{"compound": "ordered Cd0.75Zn0.25Se", "space_group": "I-42m, No. 121", "method": "Boltzmann equation in r2SCAN+rVV10", "share of the lattice thermal conductivity that is tunnelling between modes at 300 K by the Boltzmann equation in r2SCAN [%]": 2.45, "ratio of the best direction's lattice thermal conductivity to the worst's at 300 K by the Boltzmann equation in r2SCAN": 1.09, "lattice thermal conductivity in its worst direction at 300 K by the Boltzmann equation in r2SCAN [W/(m K)]": 4.44, "mean width of the phonons, as a share of their frequency, at 300 K by the Boltzmann equation in r2SCAN [%]": 2.39, "mean lattice thermal conductivity in r2SCAN with dispersion forces at 300 K [W/(m K)]": 4.7}
{"compound": "wolframite indium orthotantalate", "system": "temperature: 300, mass of: Ta, mass: 92.9", "method": "Boltzmann equation in r2SCAN, with Ta's mass set to 92.9", "share of the lattice thermal conductivity that is tunnelling between modes at 300 K by the Boltzmann equation in r2SCAN, with one element's mass changed [%]": 2.85, "share of the heat-carrying phonons' scattering that is by four-phonon collisions at 300 K by the Boltzmann equation in r2SCAN, with one element's mass changed [%]": 3.7, "free path beyond which half of the heat is carried at 300 K by the Boltzmann equation in r2SCAN, with one element's mass changed [nm]": 50.8, "lattice thermal conductivity along a at 300 K by the Boltzmann equation in r2SCAN, with one element's mass changed [W/(m K)]": 12.57, "lattice thermal conductivity along b at 300 K by the Boltzmann equation in r2SCAN, with one element's mass changed [W/(m K)]": 9.09, "lattice thermal conductivity along c at 300 K by the Boltzmann equation in r2SCAN, with one element's mass changed [W/(m K)]": 15.05}
{"compound": "rock-salt scandium monosulphide", "method": "r²SCAN", "resistivity at 300 K of a square wire 8 nm wide in r2SCAN, with any correction for spin-orbit coupling [μΩ cm]": 38.2, "Drude lifetime of the electrons at 300 K in r2SCAN, with any correction for spin-orbit coupling [fs]": 3.4, "phonon-limited resistivity at 77 K by Ziman's formula [μΩ cm]": 5.37, "plasma energy in r2SCAN, with any correction for spin-orbit coupling [eV]": 6.70, "rise of the phonon-limited resistivity with temperature at 300 K in r2SCAN, with any correction for spin-orbit coupling [% per K]": 0.358, "ratio of the highest to the lowest resistivity by direction in r2SCAN, with any correction for spin-orbit coupling": 1.00}
{"compound": "monocalcium gallate(101) surface", "space_group": "P2_1/m, No. 11", "method": "r²SCAN", "surface energy [J/m²]": 1.00}
{"compound": "GeTa(110) surface", "space_group": "P2_13, No. 198", "method": "r²SCAN", "work function [eV]": 4.69}
{"compound": "Sr3Sc2O6", "space_group": "I4/mmm", "method": "HSE06", "computed least direct gap [eV]": 4.04}
{"compound": "AgBi3", "space_group": "Imm2, No. 44", "method": "r²SCAN", "volume [Å³ per atom]": 29.6}
{"compound": "W5Si3", "space_group": "I4/mcm", "system": "(112) surface", "method": "r²SCAN", "surface energy [J/m²]": 2.43}
{"compound": "AsCuGeHf", "space_group": "P4/nmm, No. 129", "method": "Meep, on r2SCAN", "wire-grid extinction ratio at 365 nm [dB]": 37.1, "wire-grid transmittance at 365 nm [%]": 63}
{"compound": "stibnite (diantimony trisulfide)", "method": "PBEsol, with the gap widened to HSE06's", "electronic permittivity with the gap widened to HSE06's": 11.2, "static permittivity with the gap widened to HSE06's": 66.5}
{"compound": "InSb3Se6", "space_group": "R3m", "method": "r2SCAN+rVV10", "magnetic moment [μB per atom]": 0.00}
{"compound": "BiIO3Te", "space_group": "P2_1/c, No. 14", "method": "r2SCAN+rVV10", "computed Kane energy of the transition across the least direct gap [eV]": 0.03, "computed height of the onset of absorption above the band gap [eV]": 0.29}
{"compound": "silver gallium ditelluride", "space_group": "I-42d, No. 122", "method": "G0W0 with the Wannier-Mott model (from r2SCAN)", "energy of the lowest direct exciton by G0W0 and the Bethe-Salpeter equation [eV]": 1.22}
{"compound": "BeTe2Zn", "space_group": "I-42d, No. 122", "method": "r2SCANh", "formation energy [eV per atom]": -0.56}
{"compound": "Ag2GePbS4", "space_group": "Ama2, No. 40", "method": "r²SCAN", "magnetic moment [μB per atom]": 0.00}
{"compound": "thortveitite (scandium pyrosilicate)", "method": "Boltzmann equation in r2SCAN", "share of the lattice thermal conductivity that is tunnelling between modes at 300 K by the Boltzmann equation in r2SCAN [%]": 4.00, "ratio of the best direction's lattice thermal conductivity to the worst's at 300 K by the Boltzmann equation in r2SCAN": 1.10, "lattice thermal conductivity in its worst direction at 300 K by the Boltzmann equation in r2SCAN [W/(m K)]": 8.97, "mean width of the phonons, as a share of their frequency, in r2SCAN at 300 K [%]": 1.7, "mean lattice thermal conductivity in r2SCAN at 300 K [W/(m K)]": 9.54, "observed": "thermal conductivity = 9.3 W/(m K) (polycrystal, 295 K, steady-state thermoreflectance)"}
{"compound": "AsP3Si2Zn2", "space_group": "C2, No. 5", "method": "r²SCAN", "bulk modulus [GPa]": 89}
{"compound": "orthorhombic strontium digermanide", "method": "r²SCAN", "computed band gap [eV]": 0.63}
{"compound": "AsTl12", "space_group": "Im-3, No. 204", "method": "r²SCAN", "computed band gap [eV]": 0.00}
{"compound": "Li2BaGeTe4", "space_group": "I-42m", "system": "(310) surface", "method": "r²SCAN", "surface energy [J/m²]": 0.38}
{"compound": "TiCu3Zn", "space_group": "Cmcm", "system": "(110) surface", "method": "r²SCAN", "work function [eV]": 4.04}
{"compound": "Bi2FeGaO6", "space_group": "R3", "method": "r2SCAN+U", "lowest optical vibration at Γ [cm⁻¹]": 81}
{"compound": "Ir8Ta(411) surface", "space_group": "I4/mmm, No. 139", "method": "r²SCAN", "surface energy [J/m²]": 2.86}
{"compound": "HfNi12Zn3", "space_group": "P4/mmm", "method": "r²SCAN", "formation energy [eV per atom]": -0.20}